{"compound": "B8 AlP", "system": "ε_biax = -1.5% in the (11-20) plane", "method": "DFT (PBEsol)", "average volume per atom [Å^3/atom]": 15.6}
{"compound": "HfNb3C3Si", "space_group": "No. 160", "method": "DFT (PBEsol)", "average volume per atom [Å^3/atom]": 12.8}
{"compound": "Cu2MnSiS3Se", "space_group": "Cm", "system": "at 7.5 GPa", "method": "DFT (PBEsol)", "average volume per atom [Å^3/atom]": 17.2}
{"compound": "NiCu6Zn", "space_group": "No. 123", "system": "ε_biax = +1.5% in the (001) plane", "method": "DFT (r2SCAN)", "average volume per atom [Å^3/atom]": 11.6}
{"compound": "YAgAl", "space_group": "C2/m", "method": "SCAN+rVV10", "average volume per atom [Å^3/atom]": 21.0}
{"compound": "C10H5ClO3", "space_group": "No. 2", "measured": "volume 11.05 Å³/atom (100 K, diffraction)", "method": "r²SCAN+D3(BJ)-ATM", "average volume per atom [Å^3/atom]": 10.8}
{"compound": "PdPt4", "space_group": "No. 12", "method": "DFT (PBEsol)", "average volume per atom [Å^3/atom]": 14.9}
{"compound": "MoW6Al", "space_group": "No. 166", "method": "PET-OMat-S (machine-learned potential)", "average volume per atom [Å^3/atom]": 15.9}